DFT results

monoclinic Cu<sub>2</sub>SiS<sub>3</sub>, under uniaxial strain of +1.2% in the [001] direction; DFT (LDA); theoretical smallest direct gap: 1.085 eV; vs measured: unstrained Cu2SiS3 (Cc): band gap = 2.56 eV (powder)
SrTe (P63/mmc), -2.4% uniaxial strain along [11-20]; DFT-HSE06; theoretical smallest direct gap: 2.745 eV; vs measured: unstrained SrTe (Fm-3m): smallest direct gap = 3.6 eV (optical spectroscopy)
rhombohedral BaTiO3 (R3m), -0.8% biaxial strain in the (11-20) plane; HISS; theoretical smallest direct gap: 4.887 eV; vs measured: unstrained BaTiO3 (tetragonal, P4mm): smallest direct gap = 3.13 eV (single crystal, 298 K, from k^2 extrapolation, optical absorption edge)
Rb<sub>2</sub>LiBiCl<sub>6</sub> (Fm-3m, No. 225); GW (G0W0@r2SCAN); theoretical smallest direct gap: 6.215 eV
LiYS<sub>2</sub> (I4<sub>1</sub>/amd, No. 141); r2SCANh; theoretical smallest direct gap: 3.010 eV
CdBeSSe (P-4m2, No. 115); TASK; theoretical smallest direct gap: 3.173 eV
CsRbLiInH<sub>6</sub> (P3m1, No. 156); HISS+SOC; theoretical smallest direct gap: 3.087 eV
Ca2Ta2O7 (Fd-3m); DFT-HSE06; theoretical smallest direct gap: 3.768 eV
Pb<sub>3</sub>Ge<sub>2</sub>S<sub>2</sub>Se<sub>3</sub> (R3m, No. 160); LC-ωPBE; theoretical smallest direct gap: 4.818 eV
ordered Hg<sub>0.5</sub>Zn<sub>0.5</sub>Se (P-4m2, No. 115), pressurized to 1.5 GPa; DFT-r2SCAN; theoretical smallest direct gap: 0.409 eV
high-temperature lanthanum borate; BLYP; theoretical smallest direct gap: 4.432 eV
Cd<sub>3</sub>ZnS<sub>3</sub>Te (Pm, No. 6); HISS; theoretical smallest direct gap: 2.119 eV
Sr2PtSe (R-3m); PBEsol+SOC; theoretical smallest direct gap: 0.924 eV
YSeO<sub>3</sub>F (P2<sub>1</sub>/m, No. 11); DFT-HSE06; theoretical smallest direct gap: 5.612 eV
KNa2As (Fm-3m); HSE12; theoretical smallest direct gap: 1.494 eV; hole mass (harmonic mean over directions): 0.307 m_e; shear modulus (Hill average): 15.30 GPa; Young's modulus (Hill average): 37.52 GPa; elastic constant C11: 39.70 GPa; elastic constant C12: 14.45 GPa
In<sub>2</sub>AlAs<sub>2</sub>P (Cm, No. 8); PBEsol0; theoretical smallest direct gap: 1.954 eV
B<sub>2</sub>NP (P-4m2, No. 115), pressurized to 6 GPa; DFT-PBEsol; theoretical smallest direct gap: 1.000 eV
scandium(III) telluride (P2<sub>1</sub>/m, No. 11); DFT-HSE06; theoretical smallest direct gap: 1.043 eV
ZrCoBi (F-43m), +2% uniaxial strain along [110]; TASK; theoretical smallest direct gap: 2.014 eV
MgZn<sub>2</sub>O<sub>3</sub> (P3m1, No. 156); r2SCAN0; theoretical smallest direct gap: 3.997 eV; vs measured: MgZn2O3 (alloy, P63mc): band gap = 3.99 eV (film, optical transmission)
InScO<sub>3</sub> (R32, No. 155), lattice parameters set to InGaO<sub>3</sub> values; mBJ; theoretical smallest direct gap: 5.531 eV
Rb<sub>2</sub>MgSiSe<sub>4</sub> (I-42m, No. 121), lattice parameters set to Rb<sub>2</sub>MgSiS<sub>4</sub> values; DD-RSH-CAM; theoretical smallest direct gap: 4.603 eV
LiTiRhPb (F-43m), at 10 GPa; HLE16; theoretical smallest direct gap: 1.230 eV
Cs<sub>2</sub>NaInI<sub>4</sub> (P2/m, No. 10); DFT-HSE06; theoretical smallest direct gap: 3.613 eV